Computed values

cubic titanium monocarbide, at 6 GPa / GFN1-xTB (tight binding) / mean atomic volume 9.6 Å³ per atom [measured: TiC (Fm-3m) at ambient pressure: volume 10.13 Å³/atom (diffraction)]
AlBAs2 [P-4m2], at 4 GPa / DFT (r2SCAN) / mean atomic volume 17.5 Å³ per atom
LiZnP [F-43m] / DFT-PBEsol / mean atomic volume 15.2 Å³ per atom [measured: volume 16.08 Å³/atom (diffraction)]
CaZn2As2 [#164] / PET-OMAD-S (machine-learned potential) / mean atomic volume 20.4 Å³ per atom [measured: volume 21.03 Å³/atom (diffraction)]
InB3N4 [#215], -0.75% equibiaxial strain in (001) / GFN1-xTB (tight binding) / mean atomic volume 8.1 Å³ per atom
lutetium [#194] / DFT-PBE / mean atomic volume 29.1 Å³ per atom [measured: volume 29.69 Å³/atom (diffraction)]
ScAl3N4 [#221] / PET-OMAD-S (machine-learned potential) / mean atomic volume 9.2 Å³ per atom
In2GaPAs2 [#119] / DFT-PBEsol / mean atomic volume 25.4 Å³ per atom